| crystal | symmetry | case | functional | result | experiment |
|---|---|---|---|---|---|
| Sr2MgAg4Ga3 | P-4m2 | - | optB86b-vdW | density of electronic states g(E) within roughly 0.2 eV on either side of the Fermi level 0.525 states/eV per atom | - |
| MnRb₂Br₄ | I4/mmm | same cell size and shape as Rb₂MnCl₄ | rSCAN | maximum spin magnetic moment on a single atom 4.380 μB | - |
| Ir₂C | Pnnm | - | r2SCAN | average volume per atom 12 Å³ per atom | - |
| C₇H₈S | P2₁ | +2.4% (010) biaxial strain | HSE06+D3(BJ) | theoretical minimum vertical band gap 4.686 eV; m_h* (harmonic average over directions) 5.752 m₀ | - |
| RbScGaF7 | Amm2 | +2.4% uniaxial strain along [001] | revTPSS | theoretical electronic band gap 5.0 eV | - |
| ZnS | P6₃mc | +2.25% [11̄00] uniaxial strain | LDA | theoretical minimum vertical band gap 2.008 eV | unstrained ZnS (zincblende, F-43m): band gap = 3.8 eV (direct) |
| Al₅Sc₄Mg | P4/mmm | +1.5% (001) biaxial strain | r2SCAN | average volume per atom 19 Å³ per atom | - |
| In₅N₃PAs | R3m | - | r2SCAN | density ρ 6.089 g cm⁻³; avg. NN distance r_NN 2.277 Å; unit-cell parameter a 3.787 Å; unit-cell edge length c 47.55 Å; mean first-shell distance at the In site 2.313 Å | - |
| inverse perovskite InLa₃N | - | - | PET-OMat-S (machine-learned potential) | average volume per atom 27 Å³ per atom | volume = 26.96 Å³/atom (diffraction) |
| ReSnS₂Se₂ | C2/m | - | r2SCAN+rVV10 | average volume per atom 23 Å³ per atom | - |
| FeBa₂O₅ | I4mm | ↑↑ spin arrangement | LDA | spin polarisation in the vicinity of the Fermi level 59.51 %; maximum spin magnetic moment on a single atom 1.454 μB | - |
| RbCaSbBr6 | P-31c | - | PET-OMat-S (machine-learned potential) | bulk modulus B_0 10 GPa | - |
| Ag2CdSiS4 | I-42m | - | PBEsol | m_h* (harmonic average over directions) 0.876 m₀; arithmetic mean of the Voigt and Reuss shear moduli 18.18 GPa; Hill-averaged Young's modulus 50.14 GPa; single-crystal elastic constant C11 85.06 GPa; single-crystal elastic constant C12 62.09 GPa | - |
| CaInF6 | Fm-3m | +3% biaxial strain in the (001) plane | r2SCAN | mean biaxial stress (tension positive) 3.445 GPa | - |
| Zn₄Mg₃Se₇ | R3m | - | LDA | electron effective mass m* 0.11 m₀ | - |
| SnCdAsSb | Cc | - | r2SCAN | theoretical electronic band gap 0.0 eV | - |